First-principles data

With AM05, we obtain for AlB₂N₃ in #36 (at 8 GPa) a reciprocal of the direction-averaged inverse hole effective mass of 1.198 m_e. With SevenNet-l3i5 (machine-learned potential), we obtain for InBN2 in P-6m2 (remark: doubtful: it includes the strain energy of another functional's geometry) a heat of formation of 0.91 eV atom⁻¹. With revTPSS, we obtain for Ru3Co5 in Pmm2 a magnetic moment of 0.86 μB per atom. With DFT (PBEsol), we obtain for InGaAl₂Sb₄ (indium gallium aluminum antimonide) in #156 a cell volume per atom of 30.4 Å³ per atom. Calculations on 14H-SiC in P3m1 (+0.8% uniaxial strain along [1-100]) with r2SCAN meta-GGA yield an electron effective mass of 0.45 m_e. When unstrained SiC (phase not stated) is measured, the electron mass is 0.6 m_e. With optB88-vdW, we obtain for Li₂TiO₃ (lithium titanium oxide) in #15 (under biaxial strain of -2.4% in the (001) plane) an electron effective mass of 1.01 m_e. With DFT (PBE), we obtain for Ba3Ti2O7 in Fmm2 (+2% biaxial strain in the (001) plane, other dimensions held) a calculated smallest valence-to-conduction band gap at the same k-point of 2.444 eV. With DFT (PBEsol), we obtain for TaNbO₅ (tantalum niobium oxide) in #63 (remark: doubtful) a reciprocal of the direction-averaged inverse hole effective mass of 1.476 m_e. Calculations on Y₂O₂Se in #164 (+2% uniaxial deformation along [0001]) with DFT (PBE) yield a min. optical phonon freq. at Γ (imag. as negative) of 127.8 1/cm and a mean electronic dielectric constant ε_∞ of 5.569. Calculations on NaAgH₂O₂ in #6 with DFT (PBEsol) yield a cell volume per atom of 10.5 Å³ per atom. With PBEsol+U, we obtain for perovskite KNiF₃ (-2.4% uniaxial deformation along [110]) a highest spin moment of any atom of 1.801 μB. Measurements on unstrained KNiF3 (perovskite, Pm-3m) find an ordered moment of 2.2 μB (for Ni). Calculations on ScBi₂FeO₆ (scandium bismuth iron oxide) in #146 (under biaxial strain of +0.75% in the (0001) plane) with DFT (PBEsol) (remark: not the ground state) yield an out-of-plane strain normal to (0001) of -0.616 %. Calculations on Pd2MnNiO4 in C2/m (on the lattice of Pd2CoNiO4) with HSE06 hybrid DFT yield a calculated E_g of 0.00 eV. Calculations on WMo₃S₈ (tungsten molybdenum sulfide) in #187 (under biaxial strain of +2% in the (0001) plane) with DFT-LDA yield an electron effective mass of 0.62 m_e. With DFT (PBE), we obtain for Ta₅Si₃ (tantalum silicide) in #193 (at the lattice parameters of V₅Si₃) a density of states within about 0.4 eV of the Fermi energy of 0.545 states/eV per atom. With r²SCAN+D3(BJ), we obtain for La₂GeBr₂ in #166 a calculated smallest valence-to-conduction band gap at the same k-point of 0.703 eV. With HSE06@PBE, we obtain for GeSi₂O₆ in #21 (+1.6% uniaxial deformation along [001]) a calculated E_g of 6.30 eV. Calculations on La₂TiGaO₆ (lanthanum titanium gallium oxide) in #123 (at 20 GPa) with DFT (PBEsol) yield a calculated E_g of 0.00 eV. With PET-OMat-S (machine-learned potential), we obtain for PtNiTe₂ (platinum nickel telluride) in #164 (-1.5% uniaxial deformation along [11̄00]) an energy difference ΔE with respect to the unstrained lattice of 1.016 meV per atom and a longitudinal stress in uniaxial tension (+) or compression (−) of -1.101 GPa. With DFT (PBE), we obtain for Hf₃NbC₄ (hafnium niobium carbide) in #221 a total DOS at the Fermi energy of 0.208 states/eV per atom, a Voigt–Reuss–Hill shear modulus of 194.2 GPa, a VRH Young's modulus of 463.5 GPa, an elastic stiffness coefficient c11 of 541.3 GPa, an elastic stiffness coefficient c12 of 106.8 GPa and an elastic stiffness coefficient c44 of 180.3 GPa. Calculations on HfTi₃MoN₅ (hafnium titanium molybdenum nitride) in #160 with SevenNet-l3i5 (machine-learned potential) yield a min. optical phonon freq. at Γ (imag. as negative) of -131.0 1/cm. Calculations on baddeleyite (ZrO₂) with DFT (PBEsol) yield a volumetric mass density of 5.866 g cm⁻³, a mean nearest-neighbour (NN) spacing of 2.083 Å, a lattice parameter a of 5.128 Å, a b lattice parameter of 5.212 Å, a c of 5.295 Å and an interaxial angle β in the conventional cell of 99.61 °. In the lab, it shows a density of 5.82 g/cm³ (monoclinic) and a = 5.148, b = 5.203, c = 5.316 Å (on the paper's own axes). Calculations on the Ba-Pb compound BaPb₃ in #166 (under biaxial strain of -2.25% in the (0001) plane) with DFT (PBE) yield a calculated E_g of 0.00 eV. As measured, unstrained BaPb3 (R-3m) has a band gap of 0 eV (a metal, no gap). Calculations on VN (vanadium nitride) in #225 with DFT-LDA (remark: without LO-TO splitting) yield a top zone-centre optical mode of 415 1/cm. Calculations on an ultrathin sheet of SnPbSSe with HSE06@PBE (remark: doubtful) yield an ionisation energy of 3.73 eV. With PET-OMat-S (machine-learned potential), we obtain for Ba₂CoWO₆ (barium cobalt tungsten oxide) in #225 (under biaxial strain of +1.5% in the (001) plane) an energy difference ΔE with respect to the unstrained lattice of 2.262 meV per atom and a direction-averaged in-plane stress σ_ip (positive for tension) of 1.862 GPa. Calculations on BaSrFeBiO₆ in #216 (+3.6% biaxial strain in (001), no Poisson relaxation) with DFT (PBEsol) (remark: not the ground state) yield a mean nearest-neighbour (NN) spacing of 2.145 Å, a shortest O–neighbor distance in the first coordination shell of 1.847 Å and a distance from O to its farthest first-shell neighbor of 1.941 Å. Calculations on In₂Ga₃AlN₆ (indium gallium aluminum nitride) in #8 (under biaxial strain of -0.75% in the (100) plane) with BLYP yield a calculated E_g of 0.86 eV. With PET-OMat-S (machine-learned potential), we obtain for InGa2N3 in P3m1 (-1% biaxial strain in the (0001) plane) an energy difference ΔE with respect to the unstrained lattice of 2.420 meV per atom and a direction-averaged in-plane stress σ_ip (positive for tension) of -3.055 GPa. Calculations on rhombohedral Sb in #166 (+1% uniaxial deformation along [112̄0]) with DFT (PBE) yield a cell volume per atom of 31.9 Å³ per atom. When unstrained Sb (R-3m) is measured, the volume is 30.14 Å³/atom (diffraction). Calculations on Cd₃PSb in #25 (under biaxial strain of +0.5% in the (001) plane) with DFT (PBEsol) yield a density of states within about 0.2 eV of the Fermi energy of 0.186 states/eV per atom, an energy difference ΔE with respect to the unstrained lattice of 0.190 meV per atom and a direction-averaged in-plane stress σ_ip (positive for tension) of 0.354 GPa. Calculations on HfSiO₄ in #69 with SevenNet-0 (machine-learned potential) yield a heat of formation of -3.05 eV atom⁻¹. Measurements on HfSiO4 (hafnon (zircon structure), I41/amd) find a formation enthalpy of -2050.6 kJ/mol (298 K, drop solution calorimetry).